compound; symmetry; experiment; method; average volume per atom [Å³/atom]
YAu2Zn3; P6/mmm; -; DFT-r2SCAN; 17.9
YCoP; I41md; -; DFT-r2SCAN; 16.7
La3Pt6Ga2; Im-3m; -; DFT-r2SCAN; 20.7
TlBa2PaO6; C2/m; -; DFT-r2SCAN; 16.6
Rb2ZrCl2F4; C2/m; -; DFT-r2SCAN; 22.6
Ra2Au; Pnnm; -; DFT-r2SCAN; 53.4
SrVHO2; P4/mmm; -; DFT-r2SCAN; 11.3
BaSrCa2Zn; P4/mmm; -; DFT-r2SCAN; 45.4
KBiTiO4; P21/c; -; DFT-r2SCAN; 14.5
Ti6GaC4; Cmcm; -; DFT-r2SCAN; 11.9
Li2GdTmF8; I-4; -; DFT-r2SCAN; 11.9
CsRbGeOSe2; P-1; -; r2SCAN+rVV10; 31.7
Fe2GaSi; Pm-3m; -; DFT-r2SCAN; 10.9
CaY3Al8; R3m; -; DFT-r2SCAN; 20.4
CaMg; Pm-3m; -; DFT-r2SCAN; 31.3
PdCu5; C2/m; -; DFT-r2SCAN; 12.1
Ca2Pt4CuSb3; P-4m2; -; DFT-r2SCAN; 21.2
Ti3Ni2Ga3; P-62m; -; DFT-r2SCAN; 14.4
C30H28O4S4; P-1; -; r2SCAN+rVV10; 9.8
MgCoNiGa; F-43m; -; DFT-r2SCAN; 12.6
C3H4N2OS; P21/c; volume = 10.45 Å³/atom (128 K, diffraction); r2SCAN+rVV10; 10.1
Rb3VF6; P-1; -; r2SCAN+U; 18.5
Pr4(SeO3)2(SeO4)F6; C2/c; volume = 14.25 Å³/atom (diffraction); DFT-r2SCAN; 14.4
KAgBeCl4; P21/m; -; r2SCAN+rVV10; 22.9
KAlWO5; C2/c; -; DFT-r2SCAN; 13.2
SrCu(OH)4·H2O; P2/c; -; DFT-r2SCAN; 9.7
BaSr4Al9; R-3m; -; DFT-r2SCAN; 25.7
C18H14MnN8O4; P-1; volume = 12.49 Å³/atom (298 K, diffraction); r2SCAN+rVV10; 11.5
Mo3CoB3; Cmcm; -; DFT-r2SCAN; 10.2
La2CoPN; P21/m; -; DFT-r2SCAN; 19.6
Li2V(AsO4)(CO3); P21/m; -; DFT-r2SCAN; 11.6
Au13Ge2; P-1; -; DFT-r2SCAN; 18.2